Simulation summary

optB86b-vdW predicts that Sc2WC2 (C2/c) has a calculated band gap of 0.0 eV.
DFT (PBEsol) gives ZrIrSb (F-43m) a calculated direct gap Eg,dir of 1.804 eV. In the lab, it shows a smallest direct gap of 1.9 eV (powder, diffuse reflectance).
r2SCAN meta-GGA gives Pt₄Pd₃Au₅ (No. 8) an average nearest-neighbor distance around Pd (CN = 12) of 2.828 angstrom and an average nearest-neighbor distance around Au (CN = 12) of 2.834 angstrom.
DFT-LDA gives AgScZr₂ (No. 25) an enthalpy of formation of -0.1 eV atom⁻¹.
MS1 gives Sc₆Bi₂SbS₃ (No. 12) an electronic DOS in a window of about ±0.4 eV centered on the Fermi energy of 0.459 states/eV per atom and an excess enthalpy over a mechanical mixture of R3̄m Sc₂BiS and R3̄m Sc₂SbS of 1.223 meV atom⁻¹.
r2SCAN meta-GGA gives Sc₂IrAg (No. 123) a cell volume per atom of 18 Å³ per atom.
DFT (PBEsol) gives Pb₂CdS₃ (No. 164) a min. optical phonon freq. at Γ (imag. as negative) of 49.48 cm-1.
r²SCAN+D3(BJ)-ATM gives LaRu₂GeP (No. 107) an enthalpy of formation of -1.0 eV atom⁻¹.